DFT results

Ba1 Cu1 Er1 Se3 (Cmcm) was studied in r2SCAN+rVV10, where its principal component of the electric field gradient at the barium site equals -1.32 ×10²¹ V/m², its EFG asymmetry (Ba) equals 0.89, its Ba quadrupolar coupling magnitude equals 7.56 MHz, its highest pure quadrupole resonance frequency of barium equals 4.25 MHz, its principal component of the electric field gradient at the copper site equals -0.95 ×10²¹ V/m² and its EFG asymmetry (Cu) equals 0.75.
Within r²SCAN, Mg1 Rh1 Zn1 (Imma) is found to have a principal component of the electric field gradient at the magnesium site of 0.89 ×10²¹ V/m², an EFG asymmetry (Mg) of 0.80, a Mg quadrupolar coupling magnitude of 4.30 MHz, a highest pure quadrupole resonance frequency of magnesium of 1.18 MHz, a principal component of the electric field gradient at the rhodium site of -14.9 ×10²¹ V/m² and an EFG asymmetry (Rh) of 0.03.
Ga6 Y1 Zr2 (P6/mmm) was studied in r²SCAN, where its principal component of the electric field gradient at the yttrium site equals -1.04 ×10²¹ V/m², its EFG asymmetry (Y) equals 0.00, its principal component of the electric field gradient at the zirconium site equals -0.53 ×10²¹ V/m², its EFG asymmetry (Zr) equals 0.00, its Zr quadrupolar coupling magnitude equals 2.26 MHz and its highest pure quadrupole resonance frequency of zirconium equals 0.678 MHz.
Within r2SCAN+rVV10, C6H14O (C2/m) is found to have a principal component of the electric field gradient at the oxygen site of -18.4 ×10²¹ V/m², an EFG asymmetry (O) of 0.97, an O quadrupolar coupling magnitude of 11.4 MHz and a highest pure quadrupole resonance frequency of oxygen of 3.03 MHz.
Within r²SCAN, As1 Fe1 Li1 (P4/nmm) is found to have a principal component of the electric field gradient at the arsenic site of -3.43 ×10²¹ V/m², an EFG asymmetry (As) of 0.86, an As quadrupolar coupling magnitude of 25.8 MHz and a highest pure quadrupole resonance frequency of arsenic of 14.4 MHz. As measured, it has an NQR frequency of 21.12 MHz (for As, for ⁷⁵As, at 20 K, by nuclear quadrupole resonance, on a powder).
Within r²SCAN, Ge1 Mg2 Rh2 (P4/mbm) is found to have a principal component of the electric field gradient at the magnesium site of 1.84 ×10²¹ V/m², an EFG asymmetry (Mg) of 0.56, a Mg quadrupolar coupling magnitude of 8.87 MHz, a highest pure quadrupole resonance frequency of magnesium of 2.52 MHz, a principal component of the electric field gradient at the rhodium site of 3.90 ×10²¹ V/m² and an EFG asymmetry (Rh) of 0.58.
Ba1 Co1 Np1 O6 (P312) was studied in r2SCAN+U, where its principal component of the electric field gradient at the barium site equals -16.5 ×10²¹ V/m², its EFG asymmetry (Ba) equals 0.00, its Ba quadrupolar coupling magnitude equals 94.0 MHz, its highest pure quadrupole resonance frequency of barium equals 47.0 MHz, its principal component of the electric field gradient at the cobalt site equals -1.05 ×10²¹ V/m² and its EFG asymmetry (Co) equals 0.00.
Within r²SCAN, Ir2 Ni1 Y2 (Immm) is found to have a principal component of the electric field gradient at the yttrium site of -6.87 ×10²¹ V/m², an EFG asymmetry (Y) of 0.80, a principal component of the electric field gradient at the nickel site of 2.22 ×10²¹ V/m², an EFG asymmetry (Ni) of 0.66, a Ni quadrupolar coupling magnitude of 8.70 MHz and a highest pure quadrupole resonance frequency of nickel of 4.65 MHz.